Simulation summary

LaPrCl6 in P-6, +1.6% biaxial strain in the (0001) plane
functional: PET-OMat-S (machine-learned potential)
volume: 27.4 Å³ per atom

Pt5SSe5Te4 in P3m1, -2% biaxial strain in the (0001) plane
functional: PBE+D3(BJ)
volume: 20.9 Å³ per atom

LiBaBiTeO6 in F-43m
functional: LDA+U
volume: 12.1 Å³ per atom

MnAl3O6 in R3
functional: DFT-PBE
volume: 9.2 Å³ per atom

AgNO2 (silver nitrite) in Imm2
functional: r2SCAN+D3(BJ)
volume: 13.0 Å³ per atom
measured: volume 14.10 Å³/atom (diffraction)

Zn2Al5 in C2/m, +1.5% biaxial strain in the (001) plane
functional: MACE-MPA-0 (machine-learned potential)
volume: 16.4 Å³ per atom

Ni6SbSe2 in I4mm
functional: DFT-PBE
volume: 14.3 Å³ per atom

NbNi9Ga2 in P4/mmm, -1% biaxial strain in the (001) plane
functional: DFT-PBEsol
volume: 11.2 Å³ per atom

RePdAs in P-62m
functional: MACE-MPA-0 (machine-learned potential)
remark: doubtful: it relaxed to a cell whose proportions differ from the given one's by over 8%
volume: 15.0 Å³ per atom

WMo3O12 in Pm, +1% biaxial strain in the (001) plane
functional: rev-vdW-DF2
volume: 12.8 Å³ per atom

PbGeF2I2 in R-3m
functional: DFT (LDA)
volume: 23.6 Å³ per atom

Cs2NaNi3F12 in C2/m
functional: PBE+U
volume: 15.7 Å³ per atom

Ba2RuSnO6 in P4/mmm
functional: SevenNet-0 (machine-learned potential)
remark: not the ground state
volume: 14.2 Å³ per atom

PbZrO3 (lead zirconate) in P4mm, +2.4% biaxial strain in the (100) plane
functional: SevenNet-0+D3(BJ) (machine-learned potential)
volume: 15.4 Å³ per atom
measured: unstrained PbZrO3 (Pbam): volume 14.27 Å³/atom (100 K, diffraction)

CuGaC in F-43m
functional: DFT-r2SCAN
volume: 11.1 Å³ per atom

SnGe2O6 in C2
functional: rigid-ion Morse (force field)
volume: 18.1 Å³ per atom

Zr5VN6 in C2/m
functional: MACE-MPA-0 (machine-learned potential)
volume: 11.8 Å³ per atom

BeCu2 in Fd-3m
functional: PET-OMat-S (machine-learned potential)
volume: 12.0 Å³ per atom

CsO (cesium peroxide) in P-62m
functional: DFT-PBEsol
volume: 24.3 Å³ per atom
measured: CsO (Immm): volume 26.11 Å³/atom (diffraction)

Zn7S5Se2 in I-4m2
functional: Stillinger-Weber (force field)
volume: 20.7 Å³ per atom

CaSnZr2O6 in P4/mmm
functional: DFT-PBEsol
volume: 13.9 Å³ per atom

Hf2TiN3 in P-3m1, -3% biaxial strain in the (0001) plane
functional: CHGNet 0.3.0 (machine-learned potential)
volume: 10.8 Å³ per atom

VSe (vanadium monoselenide) in Fm-3m, started as rocksalt
functional: PET-OMat-S (machine-learned potential)
remark: not the ground state
volume: 19.1 Å³ per atom
measured: VSe (P63/mmc): volume 16.59 Å³/atom (diffraction)

ScTaO4 in Cmc21, at 10 GPa
functional: MACE-MPA-0 (machine-learned potential)
volume: 12.1 Å³ per atom